{"formula": "titanium (Ti)", "case": "film, in (001) orientation,, ca. 12 Å thick", "xc": "DFT (PBEsol)", "near-Fermi-level density of states (DOS, window half-width ≈ 0.2 eV) [states/eV per atom]": 2.135}
{"formula": "Ga4TeSe2S", "sg": "Cm", "xc": "r²SCAN+D3(BJ)", "crystallographic density Dx [g/cm³]": 4.902, "average distance from each atom to its closest neighbor [angstrom]": 2.437, "cell length a [angstrom]": 16.32, "unit-cell edge length b [angstrom]": 3.803, "length of lattice vector c [angstrom]": 6.551, "lattice angle β of the conventional cell [deg]": 96.43}
{"formula": "ordered Hf0.5Ti0.5CuGe(100) surface", "sg": "I4mm", "case": "7.4 Å thick layer", "xc": "RPBE", "near-Fermi-level density of states (DOS, window half-width ≈ 0.2 eV) [states/eV per atom]": 0.608}
{"formula": "TaW(110) surface", "sg": "Cmme", "case": "7.9 Å thick layer", "xc": "DFT (PBEsol)", "near-Fermi-level density of states (DOS, window half-width ≈ 0.2 eV) [states/eV per atom]": 0.954}
{"formula": "ordered Sn0.25Si0.75(11-20) surface", "sg": "R3m", "case": "film thickness: 4.0 Å, termination: H", "xc": "DFT (PBE)", "E_vac − E_CBM [eV]": 3.0}
{"formula": "TiPdSi2(010) surface", "sg": "Pmn21", "case": "5.7 Å thick layer", "xc": "r2SCAN meta-GGA", "workfunction [eV]": 4.6}
{"formula": "ordered Sn0.25Si0.25Ge0.5(001) surface", "sg": "C2/m", "case": "film thickness: 7.1 Å, termination: H", "xc": "DFT-LDA", "E_vac − E_CBM [eV]": 3.9}
{"formula": "ordered MoTe0.75S1.25", "sg": "Cm", "xc": "PET-OMat-S+D3(BJ) (machine-learned potential)", "bulk modulus K [GPa]": 57}
{"formula": "ordered TiSTe0.5Se0.5", "case": "2D slab", "xc": "DFT-LDA", "remark": "doubtful", "near-Fermi-level density of states (DOS, window half-width ≈ 0.4 eV) [states/eV per atom]": 0.505}
{"formula": "Ba2CuO3(001) surface", "sg": "Immm", "case": "19.4 Å thick layer", "xc": "r2SCAN meta-GGA", "remark": "doubtful: it includes the strain energy of another functional's geometry", "surface formation energy [J m⁻²]": 0.4}
{"formula": "MoTiC2(11-20) surface", "sg": "P-6m2", "case": "3.6 Å thick layer", "xc": "SevenNet-0 (machine-learned potential)", "surface formation energy [J m⁻²]": 1.9}
{"formula": "silver tetrathiophosphate (Ag3PS4)", "sg": "Pmn21", "measured": "band gap 2.43 eV (powder, diffuse reflectance)", "xc": "PBE+D3(BJ)", "calculated lowest direct bandgap [eV]": 1.156}
{"formula": "4H-elemental silver(0001) surface", "case": "7.1 Å thick layer", "measured": "Ag (Fm-3m): work function 4.3 eV (approximate)", "xc": "DFT-LDA", "workfunction [eV]": 4.8}
{"formula": "TiHfCN", "sg": "R3m", "xc": "DFT (PBEsol)", "near-Fermi-level density of states (DOS, window half-width ≈ 0.2 eV) [states/eV per atom]": 0.296, "⟨vF⟩ [10⁵ m/s]": 6.715}
{"formula": "NaInF4(11-20) surface", "sg": "R-3m", "case": "7.8 Å thick layer", "xc": "DFT (PBE)", "surface formation energy [J m⁻²]": 0.3}
{"formula": "ordered Sc0.6Al0.2In0.2N", "sg": "Cmcm", "xc": "r2SCAN meta-GGA", "electron effective mass [m₀]": 0.32}
{"formula": "VCrTe3", "sg": "R-3", "xc": "DFT (PBEsol)", "near-Fermi-level density of states (DOS, window half-width ≈ 0.4 eV) [states/eV per atom]": 0.748, "spin polarisation near the Fermi level [%]": 75.79, "maximum atom-resolved spin moment [μ_B]": 3.139}
{"formula": "YTi2S4I", "sg": "P4/mmm", "xc": "MACE-MPA-0 (machine-learned potential)", "remark": "doubtful: it relaxed to a cell whose proportions differ from the given one's by over 8%", "atomic volume [Å^3/atom]": 27}
{"formula": "Cd3Se2Te(10-10) surface", "sg": "P63mc", "case": "11.4 Å thick layer", "xc": "r2SCAN meta-GGA", "surface formation energy [J m⁻²]": 0.3}
{"formula": "SrCa2Cu3O6", "sg": "P2/m", "xc": "DFT (PBEsol)", "near-Fermi-level density of states (DOS, window half-width ≈ 0.4 eV) [states/eV per atom]": 0.205}
{"formula": "beta-TaNO", "sg": "P21/c", "case": "substitutional P on the O site, substituted fraction x = 1/8", "xc": "SevenNet-0 (machine-learned potential)", "ΔE_sub [eV]": 6.7}
{"formula": "Zn5S4Te", "sg": "I-4m2", "case": "(100) surface, 5.9 Å film", "xc": "r²SCAN+D3(BJ)", "remark": "doubtful: the cells may differ in a second way, such as a distortion that only some of them made, so their differences needn't come from the stated change", "E_vac − E_CBM [eV]": 3.5}
{"formula": "TiSnSe4", "sg": "C2/m", "case": "2D slab, 1 ML", "xc": "PBE+D3(BJ)", "average distance from each atom to its closest neighbor [angstrom]": 2.600, "thickness between the outermost atoms [angstrom]": 3.180, "cell length a [angstrom]": 3.598, "unit-cell edge length b [angstrom]": 6.559}
{"formula": "ordered In0.75Al0.25Sb0.5As0.5", "sg": "Pmm2", "xc": "AM05", "mixing energy relative to In3AlSb4 and In3AlAs4 in the Pmm2 structure [meV/atom]": 25.67}
{"formula": "MoSeTe", "sg": "P63mc", "xc": "PBE+D3(BJ)", "remark": "doubtful", "total (electronic + ionic) dielectric constant": 18}
{"formula": "NbPS(001) surface", "sg": "Immm", "case": "17.8 Å thick layer", "measured": "bulk NbPS (Immm): band gap 0 eV (a metal, no gap)", "xc": "DFT (PBE)", "calculated bandgap [eV]": 0.0}
{"formula": "Bi2Pd(100) surface", "sg": "I4/mmm", "case": "5.0 Å thick layer", "xc": "DFT (PBEsol)", "workfunction [eV]": 4.1}
{"formula": "Fe2Mn", "sg": "P-3m1", "case": "(0001) surface, 17.9 Å film", "xc": "DFT (PBE)", "remark": "not the ground state; doubtful", "near-Fermi-level density of states (DOS, window half-width ≈ 0.2 eV) [states/eV per atom]": 1.343, "spin polarisation near the Fermi level [%]": -7.90, "maximum atom-resolved spin moment [μ_B]": 0.994}
{"formula": "barium hydride (BaH2)", "sg": "Pnma", "case": "(001) slab, 3.9 Å thick layer", "xc": "r2SCAN meta-GGA", "remark": "doubtful: it includes the strain energy of another functional's geometry", "surface formation energy [J m⁻²]": 0.5}
{"formula": "SnPbSeTe(100) surface", "sg": "P4/nmm", "case": "4.4 Å thick layer", "xc": "r2SCAN meta-GGA", "E_vac − E_CBM [eV]": 3.5}
{"formula": "ordered In0.75Ga0.25N", "sg": "P3m1", "case": "neutral In on the Ga site (site 2 of 2), 48-atom supercell", "xc": "DFT (PBEsol)", "average outward relaxation of the first-neighbor shell around the defect [angstrom]": 0.160, "largest host-atom relaxation distance [angstrom]": 0.166}
{"formula": "ordered Hg0.5Zn0.5S(11-20) surface", "sg": "R3m", "case": "4.0 Å thick layer", "xc": "r2SCAN meta-GGA", "average distance from each atom to its closest neighbor [angstrom]": 2.313, "distance between the top and bottom atomic planes of the slab [angstrom]": 2.561, "closest atom–atom distance [angstrom]": 2.247}